DFT results

According to GFN1-xTB (tight binding), wurtzite GaP (P63mc) (-0.8% uniaxial strain along [0001]) has an average volume per atom of 22 Å^3/atom. As measured, unstrained GaP (F-43m) has a volume of 20.24 Å³/atom (diffraction).